DFT results

monoclinic K2Al2As2O7 (Cm) | HSE06 | calculated minimum vertical gap between the valence and conduction bands: 4.99 eV
YRhBi (P-62m) | r2SCAN | theoretical density: 9.97 g/cm³ | atomisation energy per atom: 4.77 eV/atom | DOS at E_F: 0.51 per eV per atom
orthorhombic MnAs2 (Pnnm) | r2SCAN | theoretical density: 6.13 g/cm³ | decomposition energy (negative if stable): 21 meV per atom | atomisation energy per atom: 3.27 eV/atom | DOS at E_F: 0.31 per eV per atom
YCo5 (P6/mmm) | r2SCAN | V/N: 13.7 Å^3/atom; vs observed: volume = 14.06 Å³/atom (diffraction)
tetragonal Ta3Rh5B2 (P4/mbm) | PBE | theoretical density: 13.17 g/cm³ | decomposition energy (negative if stable): 219 meV per atom | atomisation energy per atom: 6.99 eV/atom | DOS at E_F: 0.74 per eV per atom
tetragonal AlAsO4 (I41md) | PBE | K_0: 196 GPa; vs observed: AlAsO4 (low-quartz type, P3121): bulk modulus = 36 GPa (single crystal, single-crystal X-ray diffraction in diamond-anvil cell)
tetragonal Rb2Sr(O2)2He (I-42d) | DD-r²SCANH with spin-orbit coupling | lowest direct band-to-band transition energy minus band gap in DD-r2SCANH: 0.11 eV
trigonal RbCuCdS2 (P3m1), without spin polarization | r2SCAN | V/N: 23.6 Å^3/atom
NaLaTe2 (Fd-3m) | PBE | V/N: 35.2 Å^3/atom
tetragonal BaFeO2 (P4/mmm) | r2SCAN | largest local moment: 3.32 Bohr magnetons | μ_0M: 0.00 T | magnitude of the spin polarisation of the Fermi-level density of states: 0.0 % | energetic preference for ferromagnetism over the lowest-lying alternative ordering: -119 meV per magnetic atom
Co2B2O5 (C2) | r2SCAN | ΔE_f: -1.83 eV/atom
orthorhombic CaY2S4 (Pnma) | HSE06 | ΔE_f: -2.33 eV/atom
monoclinic CrMnB8 (P2/m) | r2SCAN | V/N: 7.2 Å^3/atom
tetragonal AgCa2Ta3O10 (P4/mmm) | PBE | theoretical density: 6.43 g/cm³ | decomposition energy (negative if stable): 142 meV per atom | atomisation energy per atom: 6.48 eV/atom
tetragonal CrSCl (I41md) | PBE | theoretical density: 3.24 g/cm³ | decomposition energy (negative if stable): 36 meV per atom | atomisation energy per atom: 3.77 eV/atom
Pb2P2S6 (P21/c) | r2SCAN | theoretical density: 4.65 g/cm³ | decomposition energy (negative if stable): -50 meV per atom | atomisation energy per atom: 3.56 eV/atom; vs observed: density = 4.79 g/cm³ (monoclinic, single crystal, X-ray)